DFT results

* hexagonal SiO$_2$ (P6$_3$22), -2.4% uniaxial strain parallel to [11-20]: DFT (r2SCAN) median of the energy distribution of optical transitions 14.33 eV
* rhombohedral In$_7$As$_4$Sb$_3$ (R3): DFT (PBEsol) lowest q = 0 optical phonon frequency ν$_{opt}$ (minus sign if imaginary) 45.32 cm⁻¹
* chalcopyrite ZnGeP$_2$, under uniaxial strain of +3% in the [110] direction, other dimensions fixed: DFT (r2SCAN) E(ε) − E(0) 8.649 meV atom⁻¹, axial stress under uniaxial loading (tensile positive) 4.579 GPa
* Gd2Fe2O3Se2 (I4/mmm): hybrid DFT (HSE06) (remark: doubtful: it includes the strain energy of another functional's geometry) enthalpy of formation -2.22 eV atom⁻¹
* tetragonal Sn$_8$GePb$_7$ (P-4): DFT (r2SCAN) a-axis length 6.682 Å, cell length c 13.38 Å, volumetric mass density 6.870 g cm⁻³, avg. NN distance r$_{NN}$ 2.849 Å, shortest Pb–neighbor distance in the first coordination shell 2.784 Å, maximum distance from Pb to its first-shell neighbors 2.982 Å
* monoclinic ScBN$_2$ (C2/m): DFT (PBEsol) V/N 9.0 A^3/atom
* Ba2Bi2O5 (P21/c), -0.75% uniaxial strain along [010]: DFT (r2SCAN) hole effective mass (harmonic mean over directions) 1.455 m_0, E(ε) − E(0) 0.254 meV atom⁻¹, axial stress under uniaxial loading (tensile positive) -0.579 GPa
* monoclinic C$_6$H$_4$INO (P2$_1$): r2SCAN+D3(BJ) enthalpy of formation 0.05 eV atom⁻¹
* PdPbI6 (R-3m), -0.75% biaxial strain in the (0001) plane: PET-MAD-S 1.6 (machine-learned potential) V/N 40.4 A^3/atom
* tetragonal ZrAu$_3$NaTe$_4$ (P-42m), biaxially strained by -1.2% in the (100) plane: mTASK theoretical E$_g$^dir 1.206 eV
* tetragonal CaBa$_2$F$_6$ (I4/mmm): vdW-DF2 enthalpy of formation -4.40 eV atom⁻¹
* orthorhombic N$_3$Cl (Cmc2$_1$), at 1 GPa: TASK (remark: doubtful) hole effective mass (harmonic mean over directions) 7.027 m_0
* hexagonal Al$_6$AuCuLa$_6$Si$_4$ (P-62m), biaxially strained by +3% in the (0001) plane: DFT (PBEsol) V/N 22.4 A^3/atom
* rock salt VC: hybrid DFT (HSE06) (remark: doubtful: it includes the strain energy of another functional's geometry) relative energy vs. the Cmcm polymorph -502.1 meV atom⁻¹
* trigonal GeSi$_5$ (P-3m1), -1% uniaxial strain parallel to [0001]: DFT (LDA) (remark: doubtful: the gap is so narrow that the bands may be inverted) hole effective mass (harmonic mean over directions) 0.182 m_0
* rock salt YSe: DFT (r2SCAN) V/N 23.9 A^3/atom; vs observed: volume = 23.76 Å³/atom (diffraction)
* tetragonal CuKCs$_4$O$_2$Te (P4/mmm): DD-r2SCANH theoretical E$_g$^dir 3.034 eV
* trigonal Mn$_6$O (P-31m), -0.75% uniaxial strain parallel to [11-20]: DFT (r2SCAN) V/N 9.9 A^3/atom
* tetragonal SnS (I4/mmm): DFT (LDA) D(E) averaged from about 0.2 eV below to about 0.2 eV above E$_F$ 0.082 states/eV per atom
* rhombohedral SnCd$_4$S$_4$Te (R3m): rev-vdW-DF2 (remark: doubtful) D(E) averaged from about 0.2 eV below to about 0.2 eV above E$_F$ 0.149 states/eV per atom
* Y2NbVO8 (I-4m2), -0.5% biaxial strain in the (110) plane: DFT (PBEsol) E(ε) − E(0) 0.438 meV atom⁻¹, ⟨σ$_∥$⟩ (tension positive) -0.915 GPa
* tetragonal Ag$_5$ZrMg$_4$ (P4/mmm), (110)-plane biaxial strain: +1%, cell clamped out of plane: vdW-DF3-opt1 D(E) averaged from about 0.2 eV below to about 0.2 eV above E$_F$ 0.492 states/eV per atom
* Pb$_4$Se$_3$Te, two-dimensional crystal: DFT (PBEsol) (remark: doubtful) CBM effective mass 0.12 m_0
* monoclinic YNa$_2$SbO$_4$ (P2/m): DFT (PBEsol) enthalpy of formation -2.12 eV atom⁻¹